First-principles data

| Compound | Space group | Case | Theory | Remark | Result | measured |
|---|---|---|---|---|---|---|
| CaMg<sub>2</sub>Sb<sub>2</sub> | P-3m1 | - | PET-OMAD-S (machine-learned potential) | - | volume per atom 27.7 Å^3/atom | volume = 28.51 Å³/atom (diffraction) |
| CsCaTlF<sub>4</sub> | I4mm | - | AK13 | - | directional harmonic mean hole mass ⟨1/m<sub>h</sub>*⟩⁻¹ 2.323 m₀ | - |
| TaZr<sub>2</sub>S<sub>5</sub>Se | P3m1 | in the TaMo<sub>2</sub>S<sub>5</sub>Se lattice | LDA | - | density of electronic states g(E) within roughly 0.2 eV on either side of the Fermi level 0.621 states/eV per atom | - |
| Zr<sub>2</sub>VMo<sub>2</sub> | R-3m | - | PBEsol | without LO-TO splitting | ω<sub>max</sub>(Γ) 234 1/cm | - |